| crystal | symmetry | system | functional | remark | result | experiment |
|---|---|---|---|---|---|---|
| ZrTiInN | P-6m2, no. 187 | neutral In-site vacancy (V<sub>In</sub>) (next to 6 In and 6 Ti), 32 atoms/cell | r²SCAN+D3(BJ) | - | N(E) within ~0.4 eV of E<sub>F</sub> 0.512 states/eV per atom | - |
| ReTe<sub>2</sub> | Pa-3, no. 205 | Bi substituting for Te (Bi<sub>Te</sub>), with 12.5% bismuth | GGA-PBEsol | - | N(E) within ~0.4 eV of E<sub>F</sub> 0.899 states/eV per atom | - |
| TiTaNbC<sub>3</sub> | I4mm, no. 107 | neutral Ti-site vacancy (V<sub>Ti</sub>), 30 atoms/cell | revTPSS | - | N(E) within ~0.4 eV of E<sub>F</sub> 0.278 states/eV per atom | - |
| fcc Ru | - | neutral Ru self-interstitial (Ru<sub>i</sub>), 27 atoms/cell | AM05 | - | N(E) within ~0.4 eV of E<sub>F</sub> 0.924 states/eV per atom | - |
| AgCu2Al3 | P2/m | neutral Ag vacancy, 36-atom cell | GGA-PBEsol | - | N(E) within ~0.4 eV of E<sub>F</sub> 0.327 states/eV per atom | - |
| (11-20) CoSe surface | P6<sub>3</sub>/mmc, no. 194 | film thickness 5.3 Å | r2SCAN meta-GGA | - | N(E) within ~0.4 eV of E<sub>F</sub> 0.746 states/eV per atom | - |
| CuPt-ordered Ga2AsSb | R3m | - | PW91 | - | N(E) within ~0.4 eV of E<sub>F</sub> 0.046 states/eV per atom | - |
| HfTi<sub>2</sub>MoN<sub>4</sub> | P3m1, no. 156 | Nb substituting for Hf (Nb<sub>Hf</sub>), 1-in-4 replacement | GGA-PBE | - | N(E) within ~0.4 eV of E<sub>F</sub> 0.496 states/eV per atom | - |
| zinc-blende Sn<sub>0.5</sub>Ge<sub>0.5</sub> | - | neutral Sn self-interstitial (Sn<sub>i</sub>), 32 atoms/cell | PW91 | - | N(E) within ~0.4 eV of E<sub>F</sub> 0.232 states/eV per atom | - |
| TaMo<sub>3</sub>CN<sub>3</sub> | P3m1, no. 156 | - | r2SCAN meta-GGA | - | N(E) within ~0.4 eV of E<sub>F</sub> 0.321 states/eV per atom | - |
| ordered Hf<sub>0.5</sub>Ti<sub>1.5</sub>N | Amm2, no. 38 | Sn substituting for Ti (Sn<sub>Ti</sub>) (site 2 of 2), with 16.7% tin | PBEsol+SOC | - | N(E) within ~0.4 eV of E<sub>F</sub> 0.563 states/eV per atom | - |
| VWSi<sub>2</sub>C<sub>4</sub> | P3m1, no. 156 | neutral Si-site vacancy (v<sub>Si</sub>) (site 2 of 2), 32 atoms/cell | PBE+rVV10L | - | N(E) within ~0.4 eV of E<sub>F</sub> 0.334 states/eV per atom | - |
| SnSiGe2 | P63mc | Nb substituting for Sn, under +0.8% of biaxial strain in the (0001) plane (on the ordered crystal's own axes), 12.5% Nb | PW91 | - | N(E) within ~0.4 eV of E<sub>F</sub> 0.180 states/eV per atom | - |
| TaSn<sub>2</sub>Se<sub>6</sub> | P-3m1, no. 164 | - | rev-vdW-DF2 | - | N(E) within ~0.4 eV of E<sub>F</sub> 0.256 states/eV per atom | - |
| TaNb<sub>3</sub>C<sub>3</sub> | R3m, no. 160 | W substituting for Ta (W<sub>Ta</sub>), 1-in-4 replacement | r2SCAN meta-GGA | - | N(E) within ~0.4 eV of E<sub>F</sub> 0.338 states/eV per atom | - |
| CuCr4FeS8 | F-43m | - | PBE+D2 | not the ground state | N(E) within ~0.4 eV of E<sub>F</sub> 0.547 states/eV per atom; near-E<sub>F</sub> spin polarization 7.47 %; maximum local spin moment 2.553 μ_B | ordered moment 3.06 μB (powder, for Fe, neutron diffraction) |
| rock-salt TiN | - | - | GGA-PBEsol | - | N(E) within ~0.4 eV of E<sub>F</sub> 0.402 states/eV per atom | - |
| Ge5SiC2 | P3m1 | - | r2SCAN meta-GGA | - | N(E) within ~0.4 eV of E<sub>F</sub> 0.104 states/eV per atom | - |
| TiSi | Cmmm, no. 65 | Ge substituting for Si (Ge<sub>Si</sub>), with 25% germanium | DFT-LDA | - | N(E) within ~0.4 eV of E<sub>F</sub> 0.608 states/eV per atom | - |
| dhcp Pd | - | - | GGA-PBEsol | doubtful | N(E) within ~0.4 eV of E<sub>F</sub> 1.630 states/eV per atom | - |
| NiPtCo<sub>2</sub>Al<sub>8</sub> | P422, no. 89 | - | DFT-LDA | - | N(E) within ~0.4 eV of E<sub>F</sub> 0.506 states/eV per atom | - |
| hexagonal CuS | - | - | DFT-LDA | - | N(E) within ~0.4 eV of E<sub>F</sub> 0.325 states/eV per atom | - |
| La<sub>2</sub>FeCoSi<sub>2</sub> | P-4m2, no. 115 | neutral Si-on-Fe antisite (Si<sub>Fe</sub>), 24 atoms/cell | revPBE | - | N(E) within ~0.4 eV of E<sub>F</sub> 0.671 states/eV per atom; near-E<sub>F</sub> spin polarization 4.56 %; total spin magnetic moment of the cell 0.508 μ_B; maximum local spin moment 0.124 μ_B | - |
| ordered Zr<sub>0.5</sub>Ti<sub>0.5</sub>C | R-3m, no. 166 | Na substituting for Zr (Na<sub>Zr</sub>), 1-in-7 replacement | GGA-PBEsol | - | N(E) within ~0.4 eV of E<sub>F</sub> 0.287 states/eV per atom | - |
| ZrTe<sub>2</sub> | P-3m1, no. 164 | neutral Li interstitial defect (Li<sub>i</sub>), 27 atoms/cell | GGA-PBEsol | - | N(E) within ~0.4 eV of E<sub>F</sub> 0.348 states/eV per atom | - |
| TiMoS<sub>2</sub>Se<sub>2</sub> | P-6m2, no. 187 | Sc substituting for Ti (Sc<sub>Ti</sub>), 1-in-4 replacement | GFN1-xTB (tight binding) | - | N(E) within ~0.4 eV of E<sub>F</sub> 0.538 states/eV per atom | - |
| Li<sub>2</sub>NiIn | F-43m, no. 216 | neutral Ni-on-Li antisite (Ni<sub>Li</sub>) (next to 4 In and 4 Li), 32 atoms/cell | GGA-PBE | - | N(E) within ~0.4 eV of E<sub>F</sub> 0.447 states/eV per atom | - |
| LuCoMnSi<sub>2</sub> | I-4m2, no. 119 | Y substituting for Lu (Y<sub>Lu</sub>), 1-in-5 replacement | GGA-PBE | - | N(E) within ~0.4 eV of E<sub>F</sub> 0.766 states/eV per atom; near-E<sub>F</sub> spin polarization -39.36 %; total spin magnetic moment of the cell 9.504 μ_B; maximum local spin moment 1.754 μ_B | - |
| C14 ZrMn2 | P63/mmc | - | DFT-LDA | - | N(E) within ~0.4 eV of E<sub>F</sub> 1.385 states/eV per atom; maximum local spin moment 0.000 μ_B | - |
| W<sub>2</sub>MoGe<sub>2</sub>Si<sub>4</sub> | Cm, no. 8 | neutral Mo-on-Ge antisite (Mo<sub>Ge</sub>) (next to 3 Ge, 3 Mo, 2 Si and 2 W), 27 atoms/cell | r²SCAN+SOC | - | N(E) within ~0.4 eV of E<sub>F</sub> 0.276 states/eV per atom | - |
| In4Sn3Pb | I-42m | Bi substituting for Pb, 1 in 4 | r²SCAN+rVV10 | - | N(E) within ~0.4 eV of E<sub>F</sub> 0.496 states/eV per atom | - |
| SnWTe4 | P-6m2 | - | DFT-LDA | - | N(E) within ~0.4 eV of E<sub>F</sub> 0.371 states/eV per atom | - |